First-principles data

- gamma-trititanium pentoxide, under +1.5% shear between [010] and [100]: r2SCAN computed band gap 0.0 eV [observed: unstrained Ti3O5 (C2/m): band gap = 0.3 eV (single crystal, 295 K, onset of optical conductivity from polarized reflectivity)]
- monoclinic Y6As2SbBi3 (space group C2/m), -4.5% strain along [100], no Poisson relaxation: PET-MAD-S 1.6 (machine-learned potential) energy relative to the unstrained structure 28.47 meV atom⁻¹, uniaxial stress (tension positive) -7.690 GPa
- trigonal barium strontium antimonide (Ba2SrSb2) (space group P-3m1): LDA min. optical phonon freq. at Γ (imag. as negative) 59.97 cm^-1
- orthorhombic SrO2 (strontium peroxide) (space group Pnma), at 10 GPa: r2SCAN average volume per atom 13 Å³ per atom [observed: SrO2 (I4/mmm) at ambient pressure: volume = 13.76 Å³/atom (diffraction)]
- hexagonal Kr (krypton) (space group P63/mmc): HSE06+D3 density 2.503 g/cm³, average nearest-neighbor distance 4.283 angstrom, lattice parameter along the a axis 4.283 angstrom, cell parameter along the c axis 7.000 angstrom, shortest Kr nearest-neighbor distance 4.283 angstrom [observed: Kr (P63/mmc): a = 4 Å (film, 26 K); Kr (solid, Fm-3m): density = 3.09 g/cm³ (solid, cryogenic)]
- rocksalt mercuric oxide (space group Fm-3m): WC electronic DOS in a window of about ±0.2 eV centered on the Fermi energy 0.400 states/eV per atom, average Fermi velocity 3.163 10⁵ m/s
- hcp copper, (0001) in-plane biaxial strain of +1.5%: MACE-MPA-0 (machine-learned potential) (remark: without LO-TO splitting) highest Γ-point phonon frequency 236 cm^-1
- tetragonal Hf3Ga2 intermetallic (space group P4/mbm): LDA electronic DOS in a window of about ±0.2 eV centered on the Fermi energy 0.976 states/eV per atom
- orthorhombic beryllium thallium tin telluride (BeTl2SnTe4) (space group Fmm2): r2SCAN average volume per atom 32 Å³ per atom
- triclinic C7H7IN2S (space group P-1), at 2 GPa: r2SCAN+D3(BJ) m_h* (harmonic average over directions) 1.968 m0
- hexagonal LaIr3Ni2 intermetallic (space group P6/mmm): N12 bulk modulus K 208 GPa
- tetragonal Sr2Ca2AsBiO (space group I4mm), (110) in-plane biaxial strain of -3%: HSE06 computed lowest direct bandgap 1.498 eV, median energy of optical transitions 4.612 eV